DFT results

Crystal	Space group	System	experimental value	Theory	Remark	Result
tetragonal Zn₅Ag	P4/mmm	-	-	MACE-MPA-0 (machine-learned potential)	-	atomic volume 15 A^3/atom
Mg2SnSiN4	I-42m	-	-	r²SCAN	without LO-TO splitting	top zone-centre optical mode 783 1/cm
trigonal BaPb₂Te₃	P3̄m1	cell parameters taken from BaSn₂Te₃	-	PBEsol	-	lowest optical phonon frequency at Γ (imaginary shown as negative) 48.04 1/cm
orthorhombic Ti₂TaMo₃	Cmmm	-	-	PBEsol	-	formation energy from the elements -0.1 eV/atom
Ba2ZnO3	Cmc21	-	Ba2ZnO3 (C2/c): volume = 17.36 Å³/atom (diffraction)	PET-OMat-S (machine-learned potential)	-	atomic volume 19 A^3/atom
tetragonal Mg₄CuSi	I422	-	-	LDA	-	formation energy from the elements -0.1 eV/atom
rhombohedral Mg₄Se₃Te	R3m	-	-	r²SCAN	-	hole effective mass (harmonic mean over directions) 0.535 m_0
tetragonal SrGaTlS₄	P4/nbm	-	-	MACE-MPA-0 (machine-learned potential)	-	formation energy from the elements -0.8 eV/atom